With DFT-r2SCAN, we obtain for zincblende FeN (under biaxial strain of +0.5% in the (001) plane) (remark: without LO-TO splitting) an ω_max(Γ) of 658 cm^-1.
Calculations on trigonal InGa₅As₆ [P3m1] with GFN1-xTB (tight binding) (remark: without LO-TO splitting) yield an ω_max(Γ) of 254 cm^-1.
With PET-OMAD-S (machine-learned potential), we obtain for orthorhombic MoTi [Cmmm] (+1.12% shear deformation between [100] and [010]) (remark: without LO-TO splitting) an ω_max(Γ) of 236 cm^-1.
With SevenNet-0 (machine-learned potential), we obtain for orthorhombic Ni₂PtCo [Pmm2] (remark: without LO-TO splitting) an ω_max(Γ) of 253 cm^-1.
Calculations on Cd2SSe [P-4m2] with PBEsol+D3 (remark: without LO-TO splitting) yield an ω_max(Γ) of 271 cm^-1.
With DFT-PBEsol, we obtain for trigonal Cs₃As₅O₉ [P31m] (remark: without LO-TO splitting) an ω_max(Γ) of 826 cm^-1.
As measured, unstrained CdO (rocksalt, Fm-3m) has a highest zone-centre phonon of 262 cm⁻¹ (infrared measurements). Calculations on wurtzite CdO [P6₃mc] (under biaxial strain of +3% in the (112̄0) plane) with DFT-PBEsol (remark: without LO-TO splitting) yield an ω_max(Γ) of 439 cm^-1.
With PET-OMAD-S (machine-learned potential), we obtain for ScYN2 [C2/m] (remark: without LO-TO splitting) an ω_max(Γ) of 651 cm^-1.
With DFT-PBE, we obtain for BaCd2PAs [P4mm] (remark: without LO-TO splitting) an ω_max(Γ) of 267 cm^-1.
Calculations on monoclinic GeSi₂O₆ [C2] (+3% shear deformation between [010] and [100]) with rigid-ion Morse (force field) (remark: without LO-TO splitting) yield an ω_max(Γ) of 1049 cm^-1.
With DFT-PBE, we obtain for rhombohedral CsAsF₆ [R3̄] (remark: doubtful; without LO-TO splitting) an ω_max(Γ) of 637 cm^-1.
Calculations on rhombohedral AlInPAs [R3m] with GFN1-xTB (tight binding) (remark: without LO-TO splitting) yield an ω_max(Γ) of 384 cm^-1.
Calculations on tetragonal ordered AlP₀.₅As₀.₅ [P4̄m2] (+1.8% shear deformation between [100] and [001]) with DFT (LDA) (remark: without LO-TO splitting) yield an ω_max(Γ) of 422 cm^-1.
With DFT-PBE, we obtain for SnGeO4 [Cmmm] (+3% uniaxial strain along [001], other dimensions held) (remark: without LO-TO splitting) an ω_max(Γ) of 702 cm^-1.
With CHGNet 0.3.0 (machine-learned potential), we obtain for trigonal Al₂FeLa₃O₉ [P3̄m1] (remark: without LO-TO splitting) an ω_max(Γ) of 736 cm^-1.
With PET-OMAD-S+D3(BJ) (machine-learned potential), we obtain for hexagonal MoWS₂Te₂ [P6̄m2] (remark: without LO-TO splitting) an ω_max(Γ) of 426 cm^-1.